Hg4ZnSe4Te (space group Imm2) by GAM => volume 32 Å³ per atom
Ag7Al (space group Fmmm) by OFR2 => volume 17 Å³ per atom
CuPN2 (space group I-42d) by MS0 => volume 10 Å³ per atom
C10H4F2O2Te (space group Pnma) by HSE06+D3 => volume 13 Å³ per atom
NaCu3Te2 (space group R-3m) by PET-OMat-S (machine-learned potential) => volume 21 Å³ per atom
Ca6SnSiNF (space group F-43m) by DFT-LDA => volume 21 Å³ per atom
MnGa4 (space group Im-3m), +1% biaxial strain in the (110) plane by r2SCAN meta-GGA (remark: not the ground state) => volume 17 Å³ per atom
Cd3Be5S4Se4 (space group P3m1), at 12 GPa by HSE06 hybrid DFT => volume 17 Å³ per atom
ordered Ba0.5Sr0.5PbSe2 (space group P2/m) by optB88-vdW => volume 32 Å³ per atom
D022 niobium trialuminide, +1% biaxial strain in the (110) plane by HSE06 hybrid DFT => volume 16 Å³ per atom
CeIr3 (space group R-3m), +1.6% uniaxial strain along [11-20] by r2SCAN meta-GGA => volume 18 Å³ per atom [lab value: unstrained CeIr3 (R-3m): volume = 17.65 Å³/atom (diffraction)]
baddeleyite titanium(IV) oxide by MACE-MPA-0 (machine-learned potential) => volume 10 Å³ per atom [lab value: volume = 8.68 Å³/atom (diffraction)]
Fe6CoSi (space group P4/mmm), +1% biaxial strain in the (110) plane by SevenNet-0 (machine-learned potential) => volume 11 Å³ per atom
Nb2Ni (space group I4/mcm) by PET-OMat-S (machine-learned potential) => volume 16 Å³ per atom
Ni2CoCuSn4 (space group P-3m1) by DFT-LDA => volume 17 Å³ per atom
RhAgCu2 (space group Pmm2) by PET-OMAD-S (machine-learned potential) => volume 13 Å³ per atom